First-principles data

BaSc2Bi2O (P4/mmm, no. 123) / r²SCAN / volume: 26.2 Å³/atom
Mo3Zn3N (Fd-3m) / r2SCANh / volume: 12.7 Å³/atom
ZnAl2GeN4 (Pmn21, no. 31) / r2SCAN+rVV10 / volume: 10.8 Å³/atom
HgBeTe2 (I-42d, no. 122) / HSE06+D3 / volume: 26.5 Å³/atom
Nb3SiTe6 (Pnma, no. 62) / r2SCAN+D4 / volume: 26.4 Å³/atom; vs measured: volume 25.47 Å³/atom (diffraction)
Cu7As (P-6m2, no. 187) / r2SCAN+rVV10 / volume: 11.9 Å³/atom
cubic CaAuBi / r2SCANh / volume: 27.3 Å³/atom; vs measured: volume 26.80 Å³/atom (diffraction)
BiSc(BO3)2 (R-3, no. 148) / r²SCAN / volume: 11.4 Å³/atom
La4PtCu3 (Pm, no. 6) / r²SCAN / volume: 25.0 Å³/atom
ScAlO3 (Pm-3m, no. 221) / r²SCAN / volume: 9.4 Å³/atom; vs measured: ScAlO3 (Pnma): volume 9.30 Å³/atom (283 K, diffraction)
Sc5Se3 (Pnma, no. 62) / r2SCAN+rVV10 / volume: 19.3 Å³/atom
Sr16Hg16Cd32O (C2/m, no. 12), no spin / r²SCAN / volume: 26.2 Å³/atom
ZrNi3Ga2 (P63/mmc) / r²SCAN / volume: 13.6 Å³/atom
LiLa16Cu15Sb32 (I-42m, no. 121) / r2SCAN+rVV10 / volume: 24.8 Å³/atom
Li2WO4-IV / r²SCAN / volume: 10.3 Å³/atom; vs measured: volume 10.36 Å³/atom (diffraction)
Hg8Pb (I4/mmm, no. 139) / r2SCAN+rVV10 / volume: 24.8 Å³/atom
CoSi15(CN2)8N16 (P1, no. 1) / r²SCAN / volume: 13.1 Å³/atom
filled skutterudite CaRu4As12 / r²SCAN / volume: 18.3 Å³/atom
BaV3O8 (P21/m, no. 11) / r²SCAN / volume: 13.4 Å³/atom
Sr3Ni2Ga3 (C2/m, no. 12) / r²SCAN / volume: 24.3 Å³/atom
BiInO2 (Pnma, no. 62) / r2SCAN+rVV10 / volume: 16.6 Å³/atom
TbThNi2 (Amm2, no. 38) / r²SCAN / volume: 20.6 Å³/atom
As2Se5 (Fdd2, no. 43) / r²SCAN / volume: 33.3 Å³/atom
Ag2GeTeS2 (Cc, no. 9) / r²SCAN / volume: 24.3 Å³/atom
lautite (CuAsS) / r2SCAN+rVV10 / volume: 19.0 Å³/atom; vs measured: volume 19.35 Å³/atom (298 K, diffraction)
Tl2Te3 (C2/c) / r2SCAN+rVV10 / volume: 33.4 Å³/atom; vs measured: Tl2Te3 (Cc): volume 32.91 Å³/atom (diffraction)
AgTh4Se3 (I4/mmm, no. 139) / r2SCAN+rVV10 / volume: 26.8 Å³/atom
ZnV3O7 (Pnma, no. 62) / r2SCANh / volume: 12.1 Å³/atom
Cs7MgPd4I24 (Cm, no. 8) / r²SCAN / volume: 42.0 Å³/atom
Ni3Ga (Pm-3m) / OFR2 / volume: 11.0 Å³/atom
Na2TeO4 (Pbcn, no. 60) / r²SCAN / volume: 12.9 Å³/atom; vs measured: volume 13.22 Å³/atom (diffraction)
TiB12 (Fm-3m, no. 225), no spin / r2SCAN+rVV10 / volume: 7.6 Å³/atom